tetragonal LaBi₂O₄Br in #123 was studied in r²SCAN+rVV10, where its volume equals 18.2 Å³/atom.

Within r²SCAN+rVV10, trigonal NaCo₂InS₄ in #164 is found to have a volume of 19.4 Å³/atom.

Within DFT (PBE), orthorhombic Sc₄Ti₂GeSi₃ in #38 is found to have a volume of 18.3 Å³/atom.

Within r2SCAN meta-GGA, rhombohedral Li₇PaO₆ in #146 is found to have a volume of 10.3 Å³/atom.

Within r2SCAN meta-GGA, hexagonal MgNi₆Ge₆ in #191 is found to have a volume of 13.2 Å³/atom.

GdV2B6 in P6/mmm was studied in DFT (PBE), where its volume equals 9.1 Å³/atom.

In the lab, CsPbF3 (Pm-3m) shows a volume of 22.12 Å³/atom (diffraction). CsPbF3 in P63/mmc was studied in HSE06 hybrid DFT, where its volume equals 26.1 Å³/atom.

tetragonal Mg₃TiCu₂ in #129 was studied in r2SCAN meta-GGA, where its volume equals 16.9 Å³/atom.

Measurements on CaSiN2 (Pbca) find a volume of 12.11 Å³/atom (150 K, diffraction). Within r2SCAN meta-GGA, tetragonal CaSiN₂ in #122 is found to have a volume of 12.0 Å³/atom.

As measured, Rb2GeF6 (P63mc) has a volume of 16.35 Å³/atom (diffraction). cubic Rb₂GeF₆ in #225 was studied in HSE06 hybrid DFT, where its volume equals 18.1 Å³/atom.

orthorhombic SrScF₅ in #71 was studied in r²SCAN+rVV10, where its volume equals 17.3 Å³/atom.

Within r²SCAN+U, triclinic Sr₂CoTcO₆ in #2 is found to have a volume of 12.2 Å³/atom.

rhombohedral AsIO₆ in #148 was studied in r²SCAN+rVV10, where its volume equals 10.2 Å³/atom.

Measurements on CaAuIn (Pnma) find a volume of 23.72 Å³/atom (diffraction). orthorhombic CaAuIn in #62 was studied in DFT (PBE), where its volume equals 24.6 Å³/atom.

Measurements on NaGd(SO4)2·H2O (P3221) find a volume of 11.64 Å³/atom (296 K, diffraction). Within r²SCAN+rVV10, trigonal NaGd(SO₄)₂·H₂O in #154 is found to have a volume of 11.4 Å³/atom.

In experiments on NaTaO3 (Pnma), the volume is 12.54 Å³/atom (diffraction). orthorhombic perovskite NaTaO₃ in #62 was studied in r2SCAN meta-GGA, where its volume equals 11.7 Å³/atom.

Mg3Ag in Pm-3m was studied in r2SCAN meta-GGA, where its volume equals 19.8 Å³/atom.

orthorhombic ZnSnN₂ in #26 was studied in HSE06 hybrid DFT, where its volume equals 13.4 Å³/atom.

CsBaYF6 in R3 was studied in HSE06 hybrid DFT, where its volume equals 28.4 Å³/atom.

Within r2SCAN meta-GGA, TaNF in P63/mmc is found to have a volume of 12.0 Å³/atom.

tetragonal CsKV₂S₄ in #82 was studied in DFT (PBE), where its volume equals 28.7 Å³/atom.

Pd3Sb in Cmcm was studied in r2SCAN meta-GGA, where its volume equals 16.4 Å³/atom.

Within r²SCAN+U, triclinic Mn₃Fe₃W₂O₁₂ in #1 is found to have a volume of 11.3 Å³/atom.

As measured, NaRuO2 (R-3m) has a volume of 10.84 Å³/atom (diffraction). triclinic NaRuO₂ in #2 (ISPIN = 1) was studied in r2SCAN meta-GGA, where its volume equals 10.6 Å³/atom.

RbNbBr3 in P63/mmc was studied in r²SCAN+rVV10, where its volume equals 29.9 Å³/atom.

Within DFT (PBE), triclinic Na₃Fe₂O₃(PO₄) in #1 is found to have a volume of 15.0 Å³/atom.

tetragonal RbRh₂Te₂ in #139 was studied in r²SCAN+rVV10, where its volume equals 25.7 Å³/atom.

Within r2SCAN meta-GGA, trigonal NaMnIO₆ in #149 is found to have a volume of 12.4 Å³/atom.

orthorhombic YPt₂Cu₃ in #44 was studied in r2SCAN meta-GGA, where its volume equals 15.8 Å³/atom.

monoclinic N₂S₃O₅ in #8 was studied in r²SCAN+D4, where its volume equals 16.6 Å³/atom.

orthorhombic Ta₃RuB₄ in #71 was studied in DFT (PBE), where its volume equals 11.7 Å³/atom.

As measured, LaP (Fm-3m) has a volume of 27.18 Å³/atom (diffraction). Within HSEsol, rock-salt LaP in Fm-3m is found to have a volume of 27.1 Å³/atom.